1. intermetallic TaW$_2$(001) surface (Fmmm, orthorhombic), 13.5 Å thick film: PBEsol work function φ 4.88 eV
2. HfNi3 (R-3m), (0001) surface, 6.3 Å film: PBEsol work function φ 4.70 eV
3. chromium titanium hafnium nitride (CrTiHfN$_3$) (Imm2, orthorhombic), (010) face, 4.3 Å thick film: PBEsol work function φ 3.27 eV
4. 1T-TaS$_2$, two-dimensional (2D) nanosheet, 4 monolayers: PBE work function φ 5.10 eV; vs experiment: TaS2 (P-3m1): work function = 5.2 eV
5. tantalum niobium germanide (Ta$_2$NbGe$_6$) (C222, orthorhombic), (001) face, 20.3 Å thick film: SCAN work function φ 4.43 eV
6. beta-MoTe$_2$, two-dimensional (2D) nanosheet, number of layers: 1: LDA work function φ 4.68 eV; vs experiment: MoTe2 (1T' (monoclinic), P21/m): work function = 4.5 eV (film, UPS)
7. FeCoNi (I4mm), (100) surface, 6.2 Å film: LDA work function φ 4.38 eV
8. intermetallic CoAl$_3$(111) surface (Pm$\bar{3}$m, cubic), 6.5 Å thick film: PBEsol work function φ 4.42 eV